{"compound": "C6H8O4", "space_group": "P1, triclinic", "system": "at 3 gigapascals", "method": "r2SCAN", "remark": "doubtful: the cell's symmetry or starting geometry may have kept it from a lower structure", "mean electron effective mass [electron masses]": 2.34}
{"compound": "Sr2CaNAs", "space_group": "Imma, orthorhombic", "method": "BLYP+D3", "mean electron effective mass [electron masses]": 0.15}
{"compound": "BaSn2Te3", "space_group": "P-3m1, trigonal", "system": "P3m1 ordering, 33% unlike pairs", "method": "PBEsol", "mean electron effective mass [electron masses]": 0.22}
{"compound": "KLaSn2O6", "space_group": "I-42m", "system": "-2% biaxial strain in the (001) plane", "method": "PBEsol", "mean electron effective mass [electron masses]": 0.33}
{"compound": "calcite-type zinc(II) carbonate", "method": "vdW-DF2", "mean electron effective mass [electron masses]": 0.64}
{"compound": "Mo3SSe5", "space_group": "Cm, monoclinic", "method": "r2SCAN+D3(BJ)", "remark": "doubtful", "mean electron effective mass [electron masses]": 0.62}
{"compound": "K3GaP2", "space_group": "C2/c, monoclinic", "method": "LMBJ", "mean electron effective mass [electron masses]": 0.54}
{"compound": "ZnN6", "space_group": "C2, monoclinic", "system": "-2% (001) biaxial strain", "method": "PBEsol", "remark": "doubtful", "mean electron effective mass [electron masses]": 1.21}
{"compound": "Cu2InAlS2Se2", "space_group": "P1", "system": "at 1.5 GPa", "method": "r2SCAN", "mean electron effective mass [electron masses]": 0.16}
{"compound": "RbAg2AuS2", "space_group": "C2/m, monoclinic", "system": "C2/m ordering, 33% unlike pairs", "method": "PBEsol", "mean electron effective mass [electron masses]": 0.38}
{"compound": "AlSbSe", "space_group": "P2_1/m, monoclinic", "system": "in the unit cell of AlAsSe", "method": "M11-L", "mean electron effective mass [electron masses]": 0.64}
{"compound": "NaAgTa2N4", "space_group": "P1, triclinic", "system": "at 2 gigapascals", "method": "r2SCAN", "mean electron effective mass [electron masses]": 0.57}
{"compound": "CaBi2ZrO6", "space_group": "R3", "method": "PBEsol", "mean electron effective mass [electron masses]": 1.08}
{"compound": "AlPGeS", "space_group": "P3m1", "system": "on the lattice of AlPSiS", "method": "rSCAN", "mean electron effective mass [electron masses]": 0.50}
{"compound": "ZnSnSe3", "space_group": "R-3, rhombohedral", "method": "HLE17", "mean electron effective mass [electron masses]": 0.10}
{"compound": "open-framework elemental silicon (Si24)", "system": "ε_[001] = +1.6%, uniaxial", "measured": "unstrained Si (Fd-3m): electron mass = 0.26 mₑ (a conductivity mass)", "method": "HSE06", "mean electron effective mass [electron masses]": 0.29}
{"compound": "ordered Zn0.8Hg0.2S0.8Te0.2", "space_group": "Cm, monoclinic", "method": "MS1", "mean electron effective mass [electron masses]": 0.13}
{"compound": "Rb2HfClBr5", "space_group": "I4mm, tetragonal", "method": "PBEsol", "remark": "doubtful", "mean electron effective mass [electron masses]": 1.20}
{"compound": "C31H19N3", "space_group": "Cc", "system": "at 1.5 GPa", "method": "LDA", "mean electron effective mass [electron masses]": 4.72}
{"compound": "CdTiN2", "space_group": "I-42d, tetragonal", "system": "in the unit cell of ZnTiN2", "method": "LDA", "mean electron effective mass [electron masses]": 0.47}
{"compound": "V4Co5Sb5", "space_group": "I-4", "system": "+2% biaxial strain in the (100) plane, other dimensions held", "method": "r2SCAN", "remark": "doubtful", "mean electron effective mass [electron masses]": 1.24}
{"compound": "KIrSe2", "space_group": "R-3m, rhombohedral", "method": "PBEsol", "mean electron effective mass [electron masses]": 0.30}
{"compound": "monoclinic tetrabromomethane", "space_group": "C2/c, monoclinic", "system": "at 8 gigapascals", "method": "rVV10", "mean electron effective mass [electron masses]": 1.44}
{"compound": "RbHg2AlTe4", "space_group": "I222", "method": "rSCAN", "mean electron effective mass [electron masses]": 0.24}
{"compound": "CsY2H7", "space_group": "Cmmm, orthorhombic", "method": "PBEsol", "mean electron effective mass [electron masses]": 0.62}
{"compound": "BeCd3S4", "space_group": "I-42m, tetragonal", "system": "ε_[110] = +2%, uniaxial", "method": "AM05", "mean electron effective mass [electron masses]": 0.18}
{"compound": "Ba5SSe4", "space_group": "Immm", "method": "PBEsol", "remark": "doubtful", "mean electron effective mass [electron masses]": 0.41}
{"compound": "Cs2GeCl5Br", "space_group": "I4mm, tetragonal", "system": "ε_[001] = +1.5%, uniaxial", "method": "r2SCAN", "mean electron effective mass [electron masses]": 0.63}
{"compound": "Zr2PtS2Se4", "space_group": "P3m1, trigonal", "method": "MS-PBEl", "mean electron effective mass [electron masses]": 0.58}
{"compound": "Au2Bi2O2SSe", "space_group": "P4mm, tetragonal", "method": "TASK", "mean electron effective mass [electron masses]": 0.27}
{"compound": "N (elemental nitrogen)", "space_group": "Immm, orthorhombic", "method": "TASK", "mean electron effective mass [electron masses]": 1.70}
{"compound": "C4Br4S3", "space_group": "P-1, triclinic", "system": "at 1 gigapascals", "method": "rVV10", "mean electron effective mass [electron masses]": 1.36}